Task: estimate the DD-r2SCANH with spin-orbit coupling result for Cd6STe5 (No. 113).
Answer: computed band gap 1.6 eV

Q: What does r2SCAN give for a (100) slab of CoCu2Ga7 (No. 128) (spin-restricted)?
A: The work function is 4.4 eV.

Task: estimate the r2SCAN+rVV10 result for Pb2Ta2O7 (Cmc21).
Answer: total magnetic moment per atom 0.0 μ_B/atom

Task: estimate the r2SCAN result for cadmium silicon phosphide (CdSiP2) (No. 33).
Answer: mass density 3.96 g/cm³, formation energy with respect to competing phases -112 meV per atom and cohesive energy (E_coh) 3.42 eV atom⁻¹
In the lab, CdSiP2 (chalcopyrite, I-42d) shows a density of 4 g/cm³.

Q: What does r2SCAN+rVV10 give for AgCsS3Zr (No. 11)?
A: The total magnetic moment per atom is 0.0 μ_B/atom.

Task: estimate the a hybrid's calculation of manganese's light (HSE06 ΔSCF on r2SCAN+U's structure, scaled to measurement) result for CaGa2O4 (Pna21).
Answer: Mn²⁺ emission energy 2.18 eV

Task: estimate the r2SCAN result for SeSi3Ti2 (No. 63).
Answer: mass density 4.41 g/cm³, cohesive energy (E_coh) 4.93 eV atom⁻¹ and density of states at the Fermi energy 0.444 per eV per atom

Q: What does r2SCAN give for Al7B12Cd3 (No. 156)?
A: The formation energy is 0.0 eV atom⁻¹.

Task: estimate the r2SCAN+rVV10 result for BiEu2O (No. 140).
Answer: largest site-resolved magnetic moment 6.56 μ_B, μ_0M_s 1.55 T, modulus of the electron spin polarization P(EF) 93 % and energetic preference for ferromagnetism over the lowest-lying alternative ordering 12 meV per magnetic atom

Task: estimate the r2SCAN result for calcium tetrafluoroborate (Ca(BF4)2) (No. 14).
Answer: shear modulus G 15 GPa and modulus of elasticity in tension 40 GPa

Task: estimate the r2SCAN result for Ba2CuH4Cl (Ama2).
Answer: computed direct gap Eg^dir 2.12 eV and computed SOC-corrected band gap 2.09 eV

Q: What does HSE06+D3 give for Cl16IrMn15O48 (No. 6)?
A: The computed band gap is 2.1 eV.

Task: estimate the r2SCAN result for HfSc5Se8 (No. 71).
Answer: atomic volume 23 Å³/atom

Q: What does r2SCAN give for GeO6Sn2 (No. 136)?
A: The formation energy is -1.8 eV atom⁻¹.

Q: What does r2SCAN give for W3Mo3C4 (P63cm) (no spin)?
A: The atomic volume is 12 Å³/atom.

Task: estimate the r2SCAN, against HSE06's band edges result for H in an interstitial position (H_i) in rhodium diselenide (RhSe2) (No. 62).
Answer: H⁺ interstitial formation energy at the valence band edge 0.87 eV

Task: estimate the r2SCAN result for cobalt aluminide (CoAl) (No. 198).
Answer: largest site-resolved magnetic moment 1.06 μ_B, μ_0M_s 0.00 T, modulus of the electron spin polarization P(EF) 0.00 % and energetic preference for ferromagnetism over the lowest-lying alternative ordering -12 meV per magnetic atom

Task: estimate the r2SCAN+rVV10 result for Ac4Pd2Te8Th (No. 82).
Answer: shear modulus G 25 GPa and modulus of elasticity in tension 66 GPa

Q: What does r2SCAN give for N3Nb2V (No. 189)?
A: The mass density is 7.63 g/cm³, the formation energy with respect to competing phases is 62 meV per atom, the cohesive energy (E_coh) is 6.60 eV atom⁻¹ and the density of states at the Fermi energy is 0.09 per eV per atom.

Task: estimate the PBEsol result for Hg2Zr4N3 (R-3m).
Answer: mass density 9.67 g/cm³, formation energy with respect to competing phases 20 meV per atom and density of states at the Fermi energy 0.39 per eV per atom

Task: estimate the r2SCAN result for MgBeF4 (Cmcm).
Answer: atomic volume 11 Å³/atom

Task: estimate the r2SCAN+D4 result for Bi2N2Sc3 (No. 166).
Answer: shear modulus G 37 GPa and modulus of elasticity in tension 93 GPa

Q: What does r2SCAN give for AgCuPd2 (No. 194)?
A: The atomic volume is 15 Å³/atom.

Q: What does r2SCAN give for Ba2SrO2(O2) (P4/nmm) (remark: without LO-TO splitting)?
A: The ω_max(Γ) is 936 cm⁻¹.

Q: What does r2SCAN give for MgNTa2 (No. 194)?
A: The total magnetic moment per atom is 0.0 μ_B/atom.

Q: What does r2SCAN give for CuMg2RhSb2 (No. 115)?
A: The shear modulus G is 42 GPa and the modulus of elasticity in tension is 110 GPa.

Task: estimate the r2SCAN result for Hf3Nb2Sb3 (No. 108).
Answer: K0 127 GPa

Task: estimate the r2SCAN result for ScHf2N3 (P63/mmc).
Answer: computed band gap 0.0 eV

Task: estimate the r2SCAN result for Ag5As6LiMnO24Sr5 (No. 1).
Answer: shear modulus G 29 GPa and modulus of elasticity in tension 77 GPa

Q: What does r2SCAN give for Si40V17 (No. 21) (remark: the magnetic order is undecided)?
A: The largest site-resolved magnetic moment is 0.14 μ_B, the μ_0M_s is 0.03 T, the modulus of the electron spin polarization P(EF) is 6 % and the energetic preference for ferromagnetism over the lowest-lying alternative ordering is 0.0 meV per magnetic atom.

Q: What does r2SCAN give for a (010) slab of mattagamite (cobalt ditelluride)?
A: The work function is 4.7 eV.

Q: What does r2SCAN give for Hf2N7Sc6 (No. 212)?
A: The formation energy is -2.0 eV atom⁻¹.